{"formula": "Na3BN2", "sg": "P21/c", "case": "+1.6% biaxial strain in the (100) plane, other dimensions held", "xc": "r2SCAN meta-GGA", "reciprocal of the direction-averaged inverse hole effective mass [m0]": 3.522}
{"formula": "Ca2ScNbO6", "sg": "P4/mmm", "case": "under an applied pressure of 3 GPa", "xc": "DFT (PBEsol)", "cell parameter a [Å]": 3.963, "lattice parameter c [Å]": 7.976, "calculated density [g/cm^3]": 4.163, "average nearest-neighbor distance [Å]": 2.088, "minimum first-shell distance around Sc [Å]": 1.981, "maximum distance from Sc to its first-shell neighbors [Å]": 2.060}
{"formula": "cadmium difluoride", "case": "freestanding sheet", "xc": "DFT (PBE)", "average nearest-neighbor distance [Å]": 2.277, "thickness d from the bottommost to the topmost atom [Å]": 2.003, "cell parameter a [Å]": 3.542, "average distance from the F site to its 3 nearest neighbors [Å]": 2.277}
{"formula": "MgCoO2", "sg": "P3m1", "xc": "vdW-DF2", "remark": "not the ground state", "largest single-site spin moment (m_max) [μB]": 2.583}
{"formula": "Hf4CN3", "sg": "Pm-3m", "xc": "PET-MAD-S 1.6 (machine-learned potential)", "atomic volume [Å3/atom]": 11.8}
{"formula": "NaMo3Se3", "sg": "P63/m", "case": "-1.5% biaxial strain in (11-20), no Poisson relaxation", "xc": "SevenNet-0 (machine-learned potential)", "E_strain [meV atom⁻¹]": 3.646, "average in-plane stress (σxx + σyy)/2 (tensile > 0) [GPa]": -1.837}
{"formula": "Ti3VSi8", "sg": "Amm2", "xc": "RPBE", "average DOS within approximately ±0.4 eV of the Fermi level [states/eV per atom]": 0.381}
{"formula": "RuCo", "sg": "R-3m", "xc": "DFT (PBE)", "remark": "not the ground state", "average DOS within approximately ±0.2 eV of the Fermi level [states/eV per atom]": 1.381, "mean carrier speed at the Fermi energy [10⁵ m/s]": 4.070, "degree of spin polarisation around EF [%]": -19.34, "largest single-site spin moment (m_max) [μB]": 1.123}
{"formula": "ordered Ta0.5Nb0.5As", "sg": "Imm2", "xc": "r2SCAN meta-GGA", "remark": "without LO-TO splitting", "highest-frequency Γ mode without LO–TO splitting [cm⁻¹]": 265}
{"formula": "AgFeO2", "sg": "Cmcm", "case": "+2% uniaxial strain along [100]", "xc": "DFT (PBE)", "remark": "doubtful", "uniaxial stress (tension positive) [GPa]": 2.688}
{"formula": "ordered Hf0.5Zr0.5O2", "sg": "C2/m", "xc": "SCAN", "remark": "doubtful: it includes the strain energy of another functional's geometry", "E_f [eV atom⁻¹]": -3.84}
{"formula": "ordered Si0.125Ge0.875", "sg": "P-43m", "case": "+2% biaxial strain in (110), no Poisson relaxation", "xc": "Tersoff (force field)", "remark": "without LO-TO splitting", "highest-frequency Γ mode without LO–TO splitting [cm⁻¹]": 396}
{"formula": "spinel cadmium gallium oxide", "xc": "optB88-vdW", "me* [m0]": 0.19}
{"formula": "TiP2S6", "sg": "Fdd2", "experimental value": "volume = 24.13 Å³/atom (diffraction)", "xc": "revPBE", "atomic volume [Å3/atom]": 27.5}
{"formula": "tetragonal copper tetraiodomercurate", "case": "uniaxially strained by -2.4% along [110]", "xc": "DFT (PBE)", "me* [m0]": 0.17}
{"formula": "InAlO3", "sg": "R32", "case": "+0.75% uniaxial strain along [1-100]", "xc": "PET-MAD-S 1.6 (machine-learned potential)", "atomic volume [Å3/atom]": 10.6}
{"formula": "lead(II) zirconate", "sg": "Amm2", "case": "-1.5% (100) biaxial strain", "xc": "DFT (PBEsol)", "E_strain [meV atom⁻¹]": 5.573, "average in-plane stress (σxx + σyy)/2 (tensile > 0) [GPa]": -4.246}
{"formula": "Mo6PtAl", "sg": "Pm-3", "case": "uniaxially strained by -1% along [001]", "xc": "DFT (PBEsol)", "calculated density [g/cm^3]": 11.03, "average nearest-neighbor distance [Å]": 2.505, "minimum first-shell distance around Mo [Å]": 2.404, "maximum distance from Mo to its first-shell neighbors [Å]": 3.028, "strain averaged over the two transverse directions [%]": 0.221}
{"formula": "ScLaBiFeO6", "sg": "R3", "case": "+0.8% (0001) biaxial strain", "xc": "DFT (PBEsol)", "cell parameter a [Å]": 5.702, "lattice parameter c [Å]": 13.71, "calculated density [g/cm^3]": 7.028, "average nearest-neighbor distance [Å]": 2.080, "minimum first-shell distance around O [Å]": 1.948, "maximum distance from O to its first-shell neighbors [Å]": 2.389}
{"formula": "In6WO12", "sg": "R-3", "case": "+1.5% biaxial strain in (0001), no Poisson relaxation", "xc": "DFT (PBEsol)", "E_strain [meV atom⁻¹]": 5.159, "average in-plane stress (σxx + σyy)/2 (tensile > 0) [GPa]": 4.991}
{"formula": "tungsten(IV) sulfide", "case": "freestanding sheet", "xc": "r2SCAN meta-GGA", "remark": "without LO-TO splitting", "highest-frequency Γ mode without LO–TO splitting [cm⁻¹]": 436}
{"formula": "tetragonal rutile vanadium(IV) oxide", "case": "uniaxial strain ∥ [001]: +2.4%, transverse dimensions constant", "xc": "DFT (PBE)", "average DOS within approximately ±0.2 eV of the Fermi level [states/eV per atom]": 0.520, "degree of spin polarisation around EF [%]": 99.83, "largest single-site spin moment (m_max) [μB]": 1.196}
{"formula": "Hg5S3Se2", "sg": "R3m", "case": "+2% biaxial strain in the (0001) plane", "xc": "Stillinger-Weber (force field)", "E_strain [meV atom⁻¹]": 6.452, "average in-plane stress (σxx + σyy)/2 (tensile > 0) [GPa]": 1.941}
{"formula": "WO3", "sg": "Cmcm", "case": "-3% uniaxial strain along [100]", "experimental value": "unstrained WO3 (P21/c): smallest direct gap = 3.5 eV (direct optical gap, photoelectrochemical)", "xc": "DFT (PBEsol)", "calculated lowest direct band-gap energy E_dir [eV]": 1.468}
{"formula": "aluminium", "sg": "Fm-3m", "experimental value": "volume = 16.41 Å³/atom (diffraction)", "xc": "EAM (force field)", "atomic volume [Å3/atom]": 16.6}
{"formula": "HgCoAlO4", "sg": "Imma", "xc": "PBE+U", "largest single-site spin moment (m_max) [μB]": 0.000}
{"formula": "MnP-type iron(III) phosphide", "sg": "Pnma", "case": "+1.5% shear, axes [100] and [001]", "xc": "DFT (PBEsol)", "average nearest-neighbor distance [Å]": 2.208, "minimum first-shell distance around P [Å]": 2.193, "maximum distance from P to its first-shell neighbors [Å]": 2.580}
{"formula": "ScAl2B2N5", "sg": "R3m", "xc": "PET-OMat-S (machine-learned potential)", "E_f [eV atom⁻¹]": -0.94}
{"formula": "Nb2TiTaO8", "sg": "Pmmm", "xc": "DFT (PBEsol)", "E_f [eV atom⁻¹]": -2.79}
{"formula": "KCuVN2", "sg": "P-4m2", "case": "-1.5% biaxial strain in the (001) plane, other dimensions held", "xc": "DFT-LDA", "remark": "doubtful", "degree of spin polarisation around EF [%]": -4.99, "largest single-site spin moment (m_max) [μB]": 0.124}
{"formula": "LiPdAl2", "sg": "Fm-3m", "xc": "SCAN", "average DOS within approximately ±0.2 eV of the Fermi level [states/eV per atom]": 0.213, "mean carrier speed at the Fermi energy [10⁵ m/s]": 11.18}
{"formula": "NiAsSe", "sg": "Immm", "xc": "PET-OMat-S (machine-learned potential)", "remark": "doubtful: it relaxed to a cell whose proportions differ from the given one's by over 8%", "lowest Γ-point phonon frequency excluding acoustic modes (imaginary reported as negative) [cm⁻¹]": -27.07}